Computed values

hybrid DFT (HSE06) run on rhombohedral GeSi4C2 (space group R3m, rhombohedral) finished: volume = 14.3 Å^3/atom
r2SCAN+D3(BJ) run on C4H6I2N2Zn (space group Cmcm), at 1 GPa finished: volume = 15.5 Å^3/atom [experiment: C4H6I2N2Zn (Cmcm) at ambient pressure: volume = 17.37 Å³/atom (220 K, diffraction)]
DFT-PBEsol run on orthorhombic Al5AuMoTa (space group Pmm2, orthorhombic) finished: volume = 15.4 Å^3/atom
PET-MAD-S 1.6 (machine-learned potential) run on rhombohedral ZrPdF6 (space group R-3, rhombohedral), under 4.5 GPa finished: volume = 13.1 Å^3/atom
DFT (r2SCAN) run on orthorhombic Sc6S2OSe6 (space group Imm2, orthorhombic), ε_biax = -3.6% in the (001) plane finished: volume = 30.5 Å^3/atom
DFT-PBEsol run on triclinic PdCo3Fe (space group P-1, triclinic), uniaxial [010] strain of +1% finished: volume = 11.6 Å^3/atom
MACE-MPA-0 (machine-learned potential) run on C15 LaOs2 (space group Fd-3m) finished: volume = 19.4 Å^3/atom [experiment: volume = 19.29 Å³/atom (diffraction)]
DFT (r2SCAN) run on orthorhombic PdBaSb2 (space group Cmcm, orthorhombic) finished: volume = 28.5 Å^3/atom
vdW-DF3-opt2 run on tetragonal In5Ta4Zn (space group P4/mmm, tetragonal) finished: volume = 19.4 Å^3/atom
SevenNet-0 (machine-learned potential) run on BaPdS2 (space group Cmcm) finished: volume = 26.0 Å^3/atom
hybrid DFT (HSE06) run on monoclinic BeP2 (space group P21/c, monoclinic), ε_biax = +0.5% in the (010) plane finished: volume = 16.2 Å^3/atom
PET-OMat-S (machine-learned potential) run on orthorhombic ZnPdRuCa2 (space group Imm2, orthorhombic) finished: volume = 21.2 Å^3/atom
hybrid DFT (HSE06) run on triclinic C4H12I4N2 (space group P-1, triclinic), under 6 GPa finished: volume = 11.6 Å^3/atom [experiment: C4H12I4N2 (P-1) at ambient pressure: volume = 14.31 Å³/atom (85 K, diffraction)]
DFT-PBEsol run on monoclinic PbSr2B3P3O15 (space group C2, monoclinic), uniaxial [100] strain of +3% finished: volume = 11.8 Å^3/atom
WC run on rock-salt MgS (space group Fm-3m, cubic) finished: volume = 17.5 Å^3/atom [experiment: volume = 17.61 Å³/atom (diffraction)]
SevenNet-0 (machine-learned potential) run on monoclinic BiScY2S6 (space group C2/m, monoclinic) finished: volume = 22.8 Å^3/atom